Calculations on FePtAgCu (space group I-4m2) with PBEsol yield a magnetic moment of 0.8 μ_B/atom.
With r2SCAN+D3(BJ)-ATM, we obtain for silica (SiO2) (space group I4_1/amd, tetragonal) (started as I41/amd) a volume per atom of 20 Å³/atom. In experiments on SiO2 (P3221), the volume is 12.54 Å³/atom (diffraction).
With r2SCAN, we obtain for InIr4Ca2Si3 (space group P-4m2, tetragonal) a mass density of 9.824 g cm⁻³, an average nearest-neighbor distance of 2.572 Å, a lattice constant a of 4.163 Å, a c-axis lattice parameter of 10.22 Å and an average distance from the In site to its 4 nearest neighbors of 2.580 Å.
Calculations on Sr2SnO4 (space group P42/ncm) (+1% uniaxial strain along [001]) with PBEsol0 yield a computed E_g^dir of 5.208 eV and a median of the energy distribution of optical transitions of 11.32 eV. Measurements on unstrained Sr2SnO4 (Cmce) find an optical gap of 4.6 eV (roughly, at an unstated temperature, by optical absorption).
Calculations on C10H16N2O2 (space group P-1) (at 1 GPa) with HSE06+D3(BJ) yield a computed energy band gap of 4.1 eV.
With r2SCAN, we obtain for Sn3Hg3Se5Te (space group P4mm) a volume per atom of 26 Å³/atom.
With r2SCAN, we obtain for Mg5SrP4 (space group P-3m1, trigonal) a formation energy per atom of -1.0 eV atom⁻¹.
Calculations on Ga4Ni5Mn (space group P4/mmm, tetragonal) (at 10 GPa) with WC yield a density of electronic states g(E) within roughly 0.2 eV on either side of the Fermi level of 0.505 states/eV per atom, a DOS spin polarization near E_F of -10.26 % and a largest local spin magnetic moment μ_spin of 3.485 Bohr magnetons.